Task: estimate the BEEF-vdW result for KMnOSe (P4/nmm) (remark: not the ground state).
Answer: volume 23.0 Å³/atom

Task: estimate the LDA result for Cd3 Mg1 S2 Se2 (Cmmm) (uniaxial [010] strain of +1%).
Answer: energy relative to the unstrained cell 0.648 meV/atom and uniaxial stress, positive in tension 1.160 GPa

Task: estimate the revTPSS result for Au3 C6 Co1 N6 (P-31m).
Answer: hole mass (harmonic mean over directions) 0.936 m_e

Q: What does r²SCAN give for Co1 Ni1 Pd4 Sn2 (Pmmm)?
A: The density is 10.74 g/cm³, the mean distance to the nearest neighbour is 2.718 Å, the lattice constant a is 3.923 Å, the lattice constant b is 3.924 Å, the lattice constant c is 7.843 Å and the mean distance from the Co site to its 12 nearest neighbours is 2.730 Å.

Task: estimate the r²SCAN result for Hg2 Mg4 S1 Te5 (P3m1).
Answer: volume 25.9 Å³/atom

Measurements on C (diamond, Fd-3m) find a highest zone-centre phonon of 1332 cm⁻¹ (single crystal, T2g, Raman).
Q: What does GFN1-xTB (tight binding) give for M-carbon (C) (C2/m) (remark: without LO-TO splitting)?
A: The highest zone-center phonon frequency is 1404 cm-1.

Q: What does GGA-PBEsol give for Co1 Fe5 Pt4 (P4/mmm)?
A: The volume is 12.9 Å³/atom.

Task: estimate the HSE06 result for As3 Ga4 P5 Sb4 (Pmm2) (at the lattice parameters of Ga4Al4P5As3).
Answer: theoretical band gap 0.00 eV

Task: estimate the MACE-MPA-0 (machine-learned potential) result for Nb3 Ta1 Ti4 (P4/mmm) (remark: doubtful: it relaxed to a cell whose proportions differ from the given one's by over 8%).
Answer: formation energy 0.08 eV/atom

Q: What does MACE-MPA-0 (machine-learned potential) give for Fe1 Sb2 Zr6 (P-62m)?
A: The formation energy is -0.54 eV/atom.

In experiments on ZnO (P63mc), the volume is 11.80 Å³/atom (diffraction).
Q: What does rev-vdW-DF2 give for rock salt ZnO (Fm-3m)?
A: The volume is 10.0 Å³/atom.

Q: What does vdW-DF-cx give for Cd1 Mg3 O6 Sn2 (P4mm) (remark: doubtful: it includes the strain energy of another functional's geometry)?
A: The formation energy is -1.82 eV/atom.

Task: estimate the r²SCAN result for Co2 Gd3 Zn1 (P4/mmm) (at the lattice parameters of Lu3Co2Zn).
Answer: density of states within about 0.2 eV of the Fermi level 0.614 states/eV per atom, spin polarisation near the Fermi level 3.31 %, shear modulus (Hill average) 43.94 GPa, Young's modulus (Hill average) 114.9 GPa, elastic constant C11 154.6 GPa and elastic constant C12 57.95 GPa

Measurements on C4H8N2O4 (C2/m) find a volume of 9.35 Å³/atom (diffraction).
Task: estimate the r2SCAN+D3(BJ) result for C4H8N2O4 (C2/m).
Answer: volume 9.1 Å³/atom

Q: What does r2SCAN+rVV10 give for C2H6Br5SeTa (Cmc21)?
A: The hole mass (harmonic mean over directions) is 2.280 m_e.

Task: estimate the HSE06 result for Ag3 C6 K1 N6 Zn1 (P312).
Answer: formation energy 0.19 eV/atom